Simulation summary

Q: What does r2SCAN give for chalcopyrite InLiTe2(100) (remark: perhaps lowered by a distortion)?
A: The E_surf is 0.4 J/m2.

Task: estimate the a photovoltaic cell's simulation (drift-diffusion, with HSE06's gap and AMSET on r²SCAN's bands) result for ordered Mg0.5Cd0.5Te (P-4m2).
Answer: PV cell efficiency (lamp illumination) 16.68 %, fill factor under lamp illumination 81 %, Jsc/Pin under the lamp 185 mA/W and PV cell open circuit voltage under lamp irradiation 1.11 V

Task: estimate the r2SCAN result for the (101) surface of Ti4Sn (Imma).
Answer: work function φ 4.1 eV

Task: estimate the r2SCAN result for HfMn6Sn6 (P6/mmm).
Answer: D_calc 8.34 g cm⁻³, signed distance to the hull of all other phases (positive above) 13 meV/atom, cohesive energy Ec 3.58 eV atom⁻¹ and total density of states (TDOS) at EF 0.77 per eV per atom

Task: estimate the r2SCAN result for CuAl2-type NiTa2(112) (spin-unpolarized).
Answer: work function φ 4.3 eV

Q: What does a photovoltaic cell's simulation (drift-diffusion from r²SCAN+rVV10 and HSE06, with an input set by hand) give for ordered GeSe0.75S0.25 (P-1) (light: sun, lifetime: 1, gap: HSE06, bands: semilocal, electron mobility: 140, shift: 0.24) (remark: with an input set by hand)?
A: The solar cell efficiency is 12.2 %, the open-circuit photovoltage under sunlight is 0.93 V, the Jsc/Pin under sunlight is 166 mA/W and the FF under sunlight is 79 %.

Q: What does r2SCAN give for PdF2-type F2Mg?
A: The volume is 10 Å³/atom.
Measurements on F2Mg (P42/mnm) find a volume of 10.87 Å³/atom (diffraction).

Task: estimate the r2SCAN result for ordered Hf0.75Ti0.25C (Pm-3m).
Answer: volume 12 Å³/atom

Task: estimate the HSE06 result for As2Rb2Se6Sn (P-3).
Answer: calculated direct band gap 1.40 eV

Q: What does derived from diffusion Monte Carlo on cohesion (with LDA's fixed nodes) and from the RPA on formation and cohesion (on r²SCAN's orbitals) give for 2H-CSi?
A: The amount by which the random phase approximation underestimates the cohesive energy is 0.35 eV atom⁻¹.

Q: What does r2SCAN give for AlYZn (P6_3/mmc)?
A: The enthalpy of formation is -0.5 eV atom⁻¹.

Task: estimate the r2SCAN result for CSnZr2 MAX phase (P6_3/mmc).
Answer: D_calc 7.19 g cm⁻³, signed distance to the hull of all other phases (positive above) -17 meV/atom, cohesive energy Ec 6.44 eV atom⁻¹ and total density of states (TDOS) at EF 0.39 per eV per atom
In the lab, it shows a density of 7.16 g/cm³.

Q: What does r2SCAN give for YPt2Si2 (P4/nmm)?
A: The magnetization M is 0.0 μB/atom.

Q: What does r²SCAN+U give for Ga4O9V2 (P-3c1)?
A: The enthalpy of formation is -2.3 eV atom⁻¹.

Task: estimate the r2SCAN result for hexagonal InSc3(10-11) (P6_3/mmc).
Answer: E_surf 1.4 J/m2

Task: estimate the LDA result for Al3NZr5(0001) (P6_3/mcm).
Answer: E_surf 2.1 J/m2

Q: What does r²SCAN with the coupling to phonons give for Ga4Ti2Zr (I4/mmm)?
A: The Sommerfeld constant γ from r2SCAN is 14.25 mJ/(mol K²).

Q: What does r2SCAN give for Ge4Mn4NdSm (P4/mmm) (remark: 4f moments left out)?
A: The magnetization M is 0.0 μB/atom.

Q: What does r2SCAN give for Al5NbTi2 (P4/mbm)?
A: The calculated energy gap is 0.0 eV.

Q: What does r2SCAN give for MgMnAl (Imma)?
A: The bulk modulus K is 70 GPa.

Q: What does r²SCAN+rVV10 give for GeInTe3 (P-31m)?
A: The bulk modulus K is 27 GPa.

Task: estimate the r2SCAN result for MgO3Pt (R-3).
Answer: shear modulus 75 GPa and E 198 GPa

Q: What does r²SCANh give for V2O3 (C2/c)?
A: The enthalpy of formation is -2.8 eV atom⁻¹.
In the lab, V2O3 (R-3c) shows a formation enthalpy of -290 kcal/mol (298 K).

Task: estimate the r²SCAN+U result for CuMn2O12P3 (P-1) (remark: the magnetic order is undecided).
Answer: largest atomic magnetic moment 3.30 μ_B, magnetic polarization J 0.34 T and FM stabilisation energy against the most favourable competing order -4 meV per magnetic atom